Calculated properties

compound & symmetry & case & theory & remark & result & experimental value \\
\hline
GeSi11 & Pmm2, orthorhombic & neutral O at an interstitial site (O(i)), 24-atom cell, Si-rich growth conditions & DFT-LDA & doubtful: it includes the strain energy of another functional's geometry & formation energy -3.26 eV & - \\
WSiC2 & R3m & Ga substituting for Si, 1 in 7 & DFT (PBEsol) & - & substitution energy 1.07 eV & - \\
Ga3In3SeTe5 & Pm, monoclinic & - & SevenNet-l3i5 (machine-learned potential) & - & volume 28.2 Å³ per atom & - \\
Lu3O6Y & R3, rhombohedral & - & DFT (PBEsol) & - & formation energy -3.58 eV per atom & - \\
InGaN2 & P3m1 & (11-20) surface, 5.0 Å film & HSE06@PBE & - & calculated band gap 1.62 eV & In0.5Ga0.5N (alloy, wurtzite, P63mc): band gap = 1.75 eV (film, 295 K, optical absorption) \\
NaCl-type hafnium(IV) carbide(001) & - & 9.3 Å thick film & WC & - & density of states within about 0.2 eV of the Fermi level 0.156 states/eV per atom & - \\
HfS4Zr & P-3m1, trigonal & neutral Hf vacancy (V(Hf)), +1.5% biaxial strain in the (0001) plane, 24-atom supercell & PBE+D3(BJ) & - & mean outward shift of the defect site's first shell of neighbours -0.273 Å; largest shift of a host atom 1.730 Å & - \\
monoclinic hafnium(IV) oxide(010) & - & 5.2 Å thick film & PBE0@PBE & - & calculated band gap 4.19 eV & bulk HfO2 (monoclinic, P21/c): band gap = 6.0 eV (approximate) \\